Calculated properties

WC gives NbZrN2 (P4/mmm) (remark: doubtful: the k-mesh, or the interpolation on it, may be too coarse) an electronic DOS in a window of about ±0.2 eV centered on the Fermi energy of 0.446 states/eV per atom and a Fermi-surface average of vF of 8.208 10⁵ m/s.

GW (G0W0 from PBE) predicts that KBBF (KBe2BO3F2) (R32) has a calculated direct band gap of 9.029 eV. As measured, it has an optical gap of 8.43 eV (UV absorption edge).

GLLB-SC gives Ba3TiO5 (I4/mcm) (+1% biaxial strain in the (110) plane) (remark: doubtful) a hole effective mass (harmonic mean over directions) of 1.297 m0.

HSE06@PBE gives AlSbO4 (I-4) (P = 1.5 GPa) a calculated band gap Eg of 4.78 eV.

SCAN gives ScTa (P4/mmm) a volume per atom of 19.7 Å3/atom.

PET-OMAD-S (machine-learned potential) predicts that CaFCl (P6_3/mmc) (uniaxial strain ∥ [1-100]: +0.75%) has a strain energy of 0.204 meV per atom and a uniaxial normal stress (compression negative) of 0.462 GPa.

DFT-LDA predicts that a sheet of C (+3% uniaxial strain along a shortest lattice vector) (remark: without LO-TO splitting) has a highest optical phonon frequency at Γ of 1548 1/cm.

DFT (PBEsol) gives a sheet of BiInSe2Te (-1% biaxial strain in its plane) (remark: doubtful) an ionization potential of 5.61 eV.

PBEsol+D3 gives chalcopyrite LiGaTe2 (remark: doubtful) a me* of 0.22 m0.

DFT-LDA predicts that RbVFeO6 (Imma) (remark: doubtful) has an electronic DOS in a window of about ±0.4 eV centered on the Fermi energy of 0.519 states/eV per atom and a spin polarisation of the electronic states near the Fermi level of 30.45 %.

WC predicts that TaNbW2S4Se4 (P-6m2) (+1.6% biaxial strain parallel to (0001), zero out-of-plane strain) (remark: doubtful: it includes the strain energy of another functional's geometry) has a strain energy of 3.679 meV per atom.

PET-OMAD-S (machine-learned potential) predicts that Ga4NP3 (P-4m2) has a wavenumber of the lowest-lying optical phonon at the Brillouin zone centre (negative if imaginary) of 81.27 1/cm.